{"formula": "Ir4Zr3HfCa2", "sg": "C222", "xc": "DFT-r2SCAN", "volume per atom [Å³/atom]": 22.3}
{"formula": "Sn4Pd", "sg": "Ccce", "xc": "r2SCAN+D3(BJ)+SOC", "volume per atom [Å³/atom]": 23.6, "expt.": "volume = 23.55 Å³/atom (diffraction)"}
{"formula": "CsBi2F7", "sg": "Cmmm", "case": "-0.75% uniaxial strain along [001]", "xc": "optB88-vdW", "volume per atom [Å³/atom]": 20.1}
{"formula": "Zn2Cd2MgS5", "sg": "Imm2", "case": "(001)-plane biaxial strain: -0.5%", "xc": "DFT-HSE06", "volume per atom [Å³/atom]": 22.5}
{"formula": "TiWTa2", "sg": "F-43m", "xc": "PET-OMAD-S (machine-learned potential)", "volume per atom [Å³/atom]": 16.6}
{"formula": "AlInAsSb", "sg": "Pmm2", "xc": "DFT-r2SCAN", "volume per atom [Å³/atom]": 28.6}
{"formula": "In3Mg", "sg": "Fmmm", "xc": "r2SCAN+rVV10+SOC", "volume per atom [Å³/atom]": 23.9}
{"formula": "PtPdMg2Sr2Si4", "sg": "C222", "case": "(100)-plane biaxial strain: +1.5%", "xc": "r2SCAN+SOC", "volume per atom [Å³/atom]": 19.9}
{"formula": "SnCrS2", "sg": "R-3m", "xc": "HSE12s", "remark": "not the ground state", "volume per atom [Å³/atom]": 21.0}
{"formula": "Pt3Ir", "sg": "Pmmm", "xc": "PET-OMAD-S (machine-learned potential)", "volume per atom [Å³/atom]": 14.8}
{"formula": "Pt2TaMg", "sg": "P4/mmm", "xc": "DFT-HSE06", "volume per atom [Å³/atom]": 15.8}
{"formula": "Al2Co3W", "sg": "P4/mmm", "case": "(001)-plane biaxial strain: -0.75%", "xc": "DFT-PBEsol", "volume per atom [Å³/atom]": 11.6}
{"formula": "AlInSc2N4", "sg": "P3m1", "case": "at 4 gigapascals", "xc": "DFT-r2SCAN", "remark": "doubtful: the cell's symmetry or starting geometry may have kept it from a lower structure", "volume per atom [Å³/atom]": 13.4}
{"formula": "AlNi2Mg", "sg": "Fm-3m", "xc": "WC", "volume per atom [Å³/atom]": 12.5}
{"formula": "MgNaRbCl4", "sg": "I4mm", "xc": "DFT-PBEsol", "volume per atom [Å³/atom]": 26.3}
{"formula": "AlAgSc2", "sg": "Cmcm", "xc": "DFT-PBEsol", "volume per atom [Å³/atom]": 19.3}